First-principles data

[DFT (PBEsol)] zinc-blende AlN: formation energy = -1.5 eV/atom; vs experiment: AlN (hexagonal, P63mc): formation enthalpy -318 kJ/mol (298.15 K)
[SevenNet-l3i5 (machine-learned potential)] Cu₂HgTiS₄ (I4̄2m): volume = 21 Å³/atom
[RPBE] In4Al2P5As (Pm): hole mass (harmonic mean over directions) = 0.380 m_e
[MACE-MPA-0 (machine-learned potential)] SrPbLa₄O₈ (Amm2): volume = 18 Å³/atom
[SevenNet-l3i5 (machine-learned potential)] LaZrNO₂ (Pmma), at 5 GPa: volume = 14 Å³/atom
[PBE+D4] GaAl (R3̄m), -3% biaxial strain in the (0001) plane: calculated band gap = 0.0 eV
[DFT-LDA] SiO₂ (C2): volume = 17 Å³/atom; vs experiment: SiO2 (P3221): volume 12.55 Å³/atom (diffraction)
[SevenNet-0 (machine-learned potential)] Tl₂LiFeF₆ (P3̄m1): shear modulus (Hill average) = 5.25 GPa, Young's modulus (Hill average) = 14.78 GPa, elastic constant C11 = 39.26 GPa, elastic constant C12 = 23.85 GPa, elastic constant C13 = 11.08 GPa, elastic constant C33 = 70.83 GPa
[rigid-ion Morse (force field)] CaMnSnO₄ (Imma), +3% uniaxial strain along [100]: energy relative to the unstrained cell = 6.021 meV/atom, uniaxial stress, positive in tension = 4.574 GPa
[PET-OMat-S+D3(BJ) (machine-learned potential)] In3P2As (Cm), -2% biaxial strain in the (001) plane: volume = 26 Å³/atom
[vdW-DF] Cu₂GeHfO₄ (P3̄m1) (remark: doubtful: it includes the strain energy of another functional's geometry): formation energy = -1.5 eV/atom
[DFT (PBE)] MgMnSe₂ (P4̄m2): mean electron effective mass = 1.52 m_e
[DFT-LDA] NaGaO₂ (P3m1): formation energy = -1.8 eV/atom
[MACE-MPA-0 (machine-learned potential)] CdZnTe₂ (P3m1) (remark: without LO-TO splitting): highest zone-center phonon frequency = 156 cm-1
[r2SCAN meta-GGA] GaSnTe₂ (P4/mmm): formation energy = -0.2 eV/atom
[revPBE] NaLaZr2O6 (Imm2), +1.8% shear strain between [010] and [001]: calculated band gap = 3.7 eV